Simulation summary

Compound & Symmetry & System & Method & Remark & Result & experiment \\
\hline
Ag$_7$Cu & P4/mmm & - & MACE-MPA-0 (machine-learned potential) & - & lowest optical phonon at the zone centre (negative if imaginary) 40.93 cm⁻¹ & - \\
Cu$_2$MnPt & P4/mmm & 2.5 GPa & vdW-DF & - & volume 14.0 Å³ per atom & - \\
Al$_4$AsGa$_2$N$_5$ & Cm & - & PET-MAD-S 1.6 (machine-learned potential) & - & lowest optical phonon at the zone centre (negative if imaginary) 108.6 cm⁻¹ & - \\
AlGeTe$_3$ & P2$_1$/m & - & GGA-PBEsol & - & volume 29.1 Å³ per atom & - \\
Al$_3$In$_2$NSb$_4$ & R3m & keeping the In$_2$Ga$_3$NSb$_4$ lattice & WC & - & density of states within about 0.2 eV of the Fermi level 0.161 states/eV per atom & - \\
PtSe$_6$TaTi & Cm & 1 GPa & vdW-DF-C09 & - & calculated band gap 0.00 eV & - \\
C$_4$H$_{12}$Al$_2$B$_{12}$Cl$_{12}$ & P2$_1$/c & - & DD-r2SCANH & - & calculated band gap 6.19 eV & - \\
KTe3 & C2/m & - & AM05 & doubtful: it includes the strain energy of another functional's geometry & formation energy -0.38 eV per atom & - \\
BaTiO3 & Amm2 & - & r²SCAN & - & electron effective mass 0.83 electron masses & BaTiO3 (P4mm): electron mass = 6.5 m_e \\
wolframite-type NbO$_4$Sc & - & - & GGA-PBEsol & - & elastic Debye temperature 543.1 K & - \\
Co$_4$CuSe$_8$ & F-43m & +1.2% uniaxial strain parallel to [001] & r²SCAN & - & density of states within about 0.4 eV of the Fermi level 0.511 states/eV per atom; energy relative to the unstrained cell 0.483 meV/atom; uniaxial stress, positive in tension 0.765 GPa & - \\
AgLa$_2$Tb & I4/mmm & - & HSE03 & - & magnetic moment 1.71 μB per atom & - \\
KS$_2$Y & R-3m & - & CHGNet 0.3.0 (machine-learned potential) & - & bulk modulus 40 GPa & - \\
Ga$_2$Lu$_6$N & Fm-3m & - & r²SCAN & - & density 10.26 g/cm³; mean distance to the nearest neighbour 2.495 Å; lattice constant a 9.200 Å; mean distance from the Lu site to its first shell of neighbours 2.279 Å & - \\
Pt$_2$S$_2$Se$_4$V & P-3m1 & spin-paired calculation & r²SCAN & doubtful: it includes the strain energy of another functional's geometry & energy relative to the ferromagnetic start 438.1 meV per V atom & - \\
CoIr$_2$Nb & P4/mmm & - & HSE & - & lowest optical phonon at the zone centre (negative if imaginary) 133.6 cm⁻¹ & - \\
Zr3S2Se2Te2 & P3m1 & - & r2SCAN+D3(BJ) & - & density of states within about 0.2 eV of the Fermi level 0.177 states/eV per atom & - \\
Na2SrSiSe4 & I-42m & - & WC & - & volume 26.7 Å³ per atom & - \\
Cu$_4$Pd & P4$_2$/m & (001)-plane biaxial strain: -2.4% & MEAM (force field) & - & volume 11.9 Å³ per atom & unstrained Cu4Pd (P42/m): volume = 12.44 Å³/atom (diffraction) \\
zircon-type ScVO4 & I41/amd & -3% biaxial strain in the (110) plane & r²SCAN & - & energy relative to the unstrained cell 16.25 meV/atom; mean in-plane stress, positive in tension -7.281 GPa & - \\
ErAuAg & I4mm & - & MACE-MPA-0 (machine-learned potential) & - & elastic constant C44 37.73 GPa; Poisson's ratio (Hill average) 0.306; longitudinal speed of sound in a polycrystal 3.391 km/s; transverse speed of sound in a polycrystal 1.792 km/s; elastic Debye temperature 216.5 K & - \\
C$_6$H$_3$I$_3$ & P2$_1$2$_1$2$_1$ & 1.5 GPa & r2SCAN+D3(BJ) & - & lowest optical phonon at the zone centre (negative if imaginary) 25.28 cm⁻¹ & - \\
AgNi$_4$PdSn$_8$ & C2/m & (001)-plane biaxial strain: -2% & r²SCAN & - & lattice constant a 17.62 Å; lattice constant b 4.099 Å; lattice constant c 7.423 Å; density 8.731 g/cm³; mean distance to the nearest neighbour 2.598 Å; shortest distance from Ag to its first shell of neighbours 2.592 Å & - \\
ordered Mg$_{0.25}$Cd$_{0.5}$Zn$_{0.25}$Te & P-42m & - & r²SCAN & - & elastic constant C13 35.25 GPa; elastic constant C33 54.47 GPa; elastic constant C44 22.61 GPa; Poisson's ratio (Hill average) 0.328; longitudinal speed of sound in a polycrystal 3.501 km/s; transverse speed of sound in a polycrystal 1.770 km/s & - \\